When SnGeS2Se2 [Pm] is calculated with PET-OMAD-S+D3(BJ) (machine-learned potential) (remark: without LO-TO splitting), the highest zone-center phonon frequency is 327 cm⁻¹.
When TaVN2 [P3m1] (under 4.5 GPa) is calculated with LAK, the density of states within about 0.2 eV of the Fermi level is 0.269 states/eV per atom and the mean Fermi velocity is 3.205 10⁵ m/s.
When Al4C2Si [R3m] is calculated with GGA-PBE, the lattice constant a is 3.228 Å, the lattice constant c is 32.80 Å, the density is 2.693 g/cm³ and the mean distance to the nearest neighbour is 2.138 Å.
We ran SevenNet-l3i5 (machine-learned potential) on HgBe4Te5 [I-4m2] and found that its formation energy is -0.32 eV per atom.
When In3P2As [C222] is calculated with GFN1-xTB (tight binding), the lowest optical phonon at the zone centre (negative if imaginary) is 39.32 cm⁻¹.
We ran GGA-PBEsol on Na3AsSe3 [P213] (-1.2% (001) biaxial strain) and found that its density is 3.753 g/cm³, its mean distance to the nearest neighbour is 2.647 Å, its shortest distance from Se to its first shell of neighbours is 2.418 Å, its longest distance from Se to its first shell of neighbours is 2.421 Å and its strain normal to the (001) plane is 1.085 %.
When Sr2TiPbO6 [Amm2] (under 9 GPa) is calculated with GGA-PBE, the volume is 13.3 Å³ per atom.
When a nanosheet of Sn3Se5S (+1% in-plane biaxial strain) is calculated with revPBE (remark: doubtful), the ionization potential is 6.22 eV.
We ran GGA-PBEsol on TiTaC2 [R-3m] (+1.5% (0001) biaxial strain) and found that its lattice constant a is 3.144 Å, its lattice constant c is 14.97 Å, its density is 9.828 g/cm³, its mean distance to the nearest neighbour is 2.197 Å, its shortest distance from Ti to its first shell of neighbours is 2.192 Å and its longest distance from Ti to its first shell of neighbours is 2.192 Å.
We ran SevenNet-l3i5 (machine-learned potential) on TiMo2C3 [P-6m2] (+4.5% (0001) biaxial strain) and found that its energy relative to the unstrained cell is 78.43 meV/atom and its mean in-plane stress, positive in tension is 24.80 GPa.
When Ba2SnTiO6 [Fm-3m] (ε_[001] = +2%, uniaxial) is calculated with GLLB-SC, the calculated smallest direct gap is 5.003 eV.
We ran r2SCAN+D3(BJ) on W4Se7Te [Pm] and found that its lattice constant a is 5.758 Å, its lattice constant b is 3.328 Å, its lattice constant c is 13.27 Å, its density is 9.247 g/cm³, its mean distance to the nearest neighbour is 2.546 Å and its β of the conventional cell is 90.04 °.
We ran LDA on Nb4CN3 [P-3m1] and found that its density of states within about 0.4 eV of the Fermi level is 0.382 states/eV per atom and its energy relative to the P-6m2 order is -56.43 meV/atom.
We ran rSCAN on Au3PdCu4Sn4 [Amm2] (ε_[100] = -2.25%, uniaxial) and found that its volume is 17.6 Å³ per atom.
In the lab, Te (P3121) shows a volume of 34.00 Å³/atom (diffraction). We ran LDA on trigonal Te and found that its volume is 31.1 Å³ per atom.
We ran HSE06 on ZrGeO4 [I-4m2] and found that its calculated band gap is 4.77 eV.
When WMoRu2Co4 [Amm2] (+1% (001) biaxial strain) is calculated with WC, the density of states within about 0.2 eV of the Fermi level is 0.810 states/eV per atom.
When monoclinic AlNbO4 is calculated with GGA-PBEsol (remark: doubtful), the mean electron effective mass is 1.29 electron masses.
When Al4Sb3As [P-43m] is calculated with PET-MAD-S 1.6 (machine-learned potential) (remark: without LO-TO splitting), the highest zone-center phonon frequency is 348 cm⁻¹.
When TlInSSe [P4/mmm] is calculated with GGA-PBEsol, the formation energy is -0.40 eV per atom.
When HfZrO4 [Pc] is calculated with GGA-PBEsol, the formation energy is -3.63 eV per atom.
We ran GGA-PBE on Tl9Sb2AsS9 [P3m1] (+1% (11-20) biaxial strain) and found that its strain normal to the (11-20) plane is -0.708 %.
We ran GGA-PBEsol on Ge2SSe [Pmn21] (remark: doubtful: it includes the strain energy of another functional's geometry) and found that its formation energy is -0.26 eV per atom.
When BeCd2HgTe4 [Pmm2] is calculated with HSE06@PBE, the calculated band gap is 1.40 eV.
When Si3C [P-4m2] (+2.4% (001) biaxial strain) is calculated with Tersoff (force field) (remark: without LO-TO splitting), the highest zone-center phonon frequency is 828 cm⁻¹.
When Zr3Mo2N5 [R-3m] is calculated with PET-OMat-S (machine-learned potential), the formation energy is -1.17 eV per atom.
We ran LDA on Pb2RuTaO6 [Pmm2] and found that its net magnetic moment is 0.09 μB per atom.
When TaSbO5 [Pmmm] is calculated with LDA, the calculated smallest direct gap is 1.278 eV.
We ran GGA-PBEsol on AlB2-type TiB2 [P6/mmm] (-2% biaxial strain in the (11-20) plane) and found that its density of states within about 0.2 eV of the Fermi level is 0.115 states/eV per atom, its energy relative to the unstrained cell is 14.68 meV/atom and its mean in-plane stress, positive in tension is -14.42 GPa.
Experiment gives AlN (F-43m) a highest zone-centre phonon of 646 cm⁻¹ (film, infrared spectroscopic ellipsometry). When 2H-AlN (+0.5% (0001) biaxial strain) is calculated with GGA-PBEsol (remark: without LO-TO splitting), the highest zone-center phonon frequency is 711 cm⁻¹.
We ran GGA-PBEsol on A-type Gd2O3 ([1-100] axis strained by -4.5%, remaining dimensions unchanged) and found that its largest spin moment on one atom is 6.736 μB, its energy relative to the unstrained cell is 23.22 meV/atom and its uniaxial stress, positive in tension is -12.36 GPa.
We ran PW91 on Sn5Si3 [P3m1] and found that its density of states within about 0.2 eV of the Fermi level is 0.135 states/eV per atom.